{"compound": "CsEuSiS4", "space_group": "P212121", "system": "neutral Cs vacancy, Cs-rich", "method": "r2SCAN+rVV10", "unrelaxed formation energy [eV]": 4.72, "change of net moment [μB]": -1}
{"compound": "CuAu-ordered GaSb0.5As0.5", "space_group": "P-4m2", "system": "H interstitial (H_i), Δμ at the growth limit of lowest defect ΔH_f", "method": "r2SCAN+rVV10 with HSE06 band edges", "formation energy with Fermi level at valence band top (charge +1) [eV]": 1.54, "formation energy with Fermi level at valence band top (charge -1) [eV]": 2.47}
{"compound": "L12 Ru3Nb", "system": "(111) surface plane, terminated by Ru3Nb over Ru3Nb", "method": "DFT (r2SCAN)", "tensile surface stress averaged over directions [N/m]": 2.3}
{"compound": "ordered Hf0.5Zr0.5O2", "space_group": "Pc", "system": "La-Ta pair (LaHf–TaHf), atomically ordered alloy", "method": "PBE0", "remark": "some electrons of La_Hf–Ta_Hf(-4) may be the host's own; some electrons of Ta_Hf(-3) may be the host's own", "binding energy (positive if they attract) (La_Hf(-1) + Ta_Hf(-3) → La_Hf–Ta_Hf(-4)) [eV]": -0.17}
{"compound": "Fe5B6", "space_group": "Cmmm", "system": "(010) surface plane, terminated by a half layer of Fe over B", "method": "DFT (r2SCAN)", "tensile surface stress averaged over directions [N/m]": 2.6}
{"compound": "CdGeP2 chalcopyrite", "method": "DFT (r2SCAN)", "volume [Å³ per atom]": 22.5, "measured": "volume 22.15 Å³/atom (diffraction)"}
{"compound": "K2NiF4-type MgRb2F4", "system": "(001) surface plane, terminated by RbF over MgF2", "method": "DFT (r2SCAN)", "surface energy [J/m²]": 0.16}
{"compound": "β-Er2Si2O7", "system": "(010) surface plane, terminated by Er over 2 O", "method": "DFT (r2SCAN)", "outer atoms move out from slab middle (Er) [Å]": -0.24}
{"compound": "AgLaBaTe3", "space_group": "Cmcm", "system": "(010) surface plane, terminated by Ba over 2 Te, from the bulk band edges", "method": "hybrid DFT (HSE06)", "ionization potential [eV]": 3.61}
{"compound": "MgMnC2O6", "space_group": "R-3", "system": "(10-11) surface plane, terminated by a half layer of MgO2 over CO", "method": "r2SCAN+U", "outer atoms move out from slab middle (Mg) [Å]": -0.34}
{"compound": "enargite-type Cu3PS4", "system": "N substitutional on S (NS), Wyck. 2a, frac. coords. 0 0.14 0.62, most defect-favoring growth limit", "method": "r2SCAN with HSE06 band edges", "formation energy with Fermi level at valence band top (charge 0) [eV]": 2.27, "formation energy with Fermi level at valence band top (charge -1) [eV]": 2.39}
{"compound": "Ti2Ge", "space_group": "P-62m", "system": "(0001) surface plane, terminated by Ti3Ge over Ti3Ge2", "method": "DFT (r2SCAN)", "work function [eV]": 3.24}
{"compound": "MgCd4Se5", "space_group": "I-4", "system": "Li on Cd's site, in the growth that favours it most", "method": "r2SCAN+rVV10 with HSE06 band edges", "formation energy with Fermi level in mid gap [eV]": 0.42}
{"compound": "Nb3S5", "space_group": "P1", "system": "(001) surface, ending in S over S, Nb, S, S, Nb and 2 S and, on the other side, ending in Nb over S", "method": "DFT (r2SCAN)", "mean surface energy [J/m²]": 1.06, "mean tensile surface stress averaged over directions [N/m]": 0.1}
{"compound": "HfMnO3", "space_group": "R-3", "system": "(0001) surface plane, terminated by Mn over 3 O", "method": "r2SCAN+U", "surface energy [J/m²]": 0.78}
{"compound": "BaCuScS3", "space_group": "Cmcm", "system": "Cu on Ba's site, in the growth that favours it most", "method": "r2SCAN with HSE06 band edges", "formation energy with Fermi level at valence band top (charge 0) [eV]": 0.89, "formation energy with Fermi level at valence band top (charge -1) [eV]": 0.92}